First-principles data

## tetragonal Li2SiAs2 in #115
HSE results
calculated smallest direct gap: 0.51 eV

## rhombohedral CdBa4S5 in #166
r2SCAN+rVV10 results
formation energy: -2.06 eV atom⁻¹

## AlB2-type Ga2Ba
GGA-PBE results
total magnetic moment per atom: 0.00 μ_B/atom

## rhombohedral OsCrSr2O6 in #148
PBE+U results
formation energy: -2.41 eV atom⁻¹

## monoclinic OsO2 (osmium dioxide) in #12
r²SCAN results
average volume per atom: 10.5 Å³ per atom
experiment: OsO2 (P42/mnm): volume = 10.75 Å³/atom (diffraction)

## H2SO4 in C2/c
GGA-PBE results
formation energy: -1.13 eV atom⁻¹
experiment: H2SO4 (phase not stated): formation enthalpy = -193.1 kcal/mol (from rhombic sulfur and gaseous elements)

## rhombohedral CoFe3MgSc in #160
r²SCAN results
total magnetic moment per atom: 1.31 μ_B/atom

## Ca2BN2Cl in R-3m
r2SCANh results
formation energy: -1.76 eV atom⁻¹

## cubic Al3Na4Si3O12Br in #218
r²SCAN results
average volume per atom: 15.4 Å³ per atom
experiment: volume = 15.48 Å³/atom (293 K, diffraction)

## ZrSnTe in P4/nmm
HSEsol results
average volume per atom: 23.5 Å³ per atom

## monoclinic CoBa2SbO6 in #12
r²SCAN results
average volume per atom: 13.8 Å³ per atom

## AuAl in P213
GGA-PBE results
total magnetic moment per atom: 0.00 μ_B/atom

## TaIrB2 in Pnma
GGA-PBE results
formation energy: -0.48 eV atom⁻¹

## hexagonal Be2TaScB2 in #187
r²SCAN results
average volume per atom: 10.8 Å³ per atom

## tetragonal RhRu3Sr2Si4 in #115
r²SCAN results
density ρ: 6.32 g/cc
energy relative to competing phases: -6 meV/atom
cohesive energy E_c: 5.46 eV atom⁻¹
DOS at the Fermi level: 0.54 per eV per atom

## HgHfN2 in R-3m
r2SCAN+D4 results
density ρ: 11.35 g/cc
energy relative to competing phases: 280 meV/atom